Computed values

At the PBE+D3(BJ) level, In8Te2Se5S [P3m1] shows a volume of 30.2 Å³ per atom.

As measured, ThAs2 (P4/nmm) has a volume of 23.86 Å³/atom (diffraction). At the r2SCAN level, ThAs2 [P4/nmm] shows a volume of 24.2 Å³ per atom.

According to PBEsol, PtPd2Ni5Si8 [Pm] (biaxially strained by -4.5% in the (100) plane) has a volume of 12.4 Å³ per atom.

At the PET-OMAD-S+D3(BJ) (machine-learned potential) level, kochkarite (PbBi4Te7) [P-3m1] (-1.5% biaxial strain in the (0001) plane) shows a volume of 31.2 Å³ per atom.

According to PBEsol, Zr2Rh [I4/mcm] (biaxially strained by -1.5% in the (001) plane) has a volume of 18.9 Å³ per atom.

In the lab, unstrained EuTiO3 (Pm-3m) shows a volume of 11.91 Å³/atom (diffraction). At the CHGNet 0.3.0 (machine-learned potential) level, cubic EuTiO3 ([110] axis strained uniaxially by +2%) shows a volume of 12.3 Å³ per atom.

According to PBEsol, MnFe4Co3 [Pm] has a volume of 11.1 Å³ per atom.

At the PET-OMat-S (machine-learned potential) level, Ga2AlSb2As [P3m1] shows a volume of 27.8 Å³ per atom.